compound  space group  system  functional  remark  result  experimental value
NbSeTe  -  sheet, two layers, parallel, Se over a hollow  PBE+D3(BJ)  -  lattice constant a 3.523 Å; mean distance to the nearest neighbour 2.658 Å; height between the outermost atoms 10.03 Å; spacing of the two layers' centres 6.510 Å  -
Ni2GaAl intermetallic  P4/mmm  -  r2SCAN  doubtful: it includes the strain energy of another functional's geometry  energy of formation -0.51 eV per atom  -
NaMgSb (sodium magnesium antimonide)  P4/nmm  -  r2SCAN  doubtful: it includes the strain energy of another functional's geometry  energy of formation -0.65 eV per atom  -
C15 MgZn2  Fd-3m  -  PBE  -  volume 16.7 Å³ per atom  MgZn2 (P63/mmc): volume 16.23 Å³/atom (diffraction)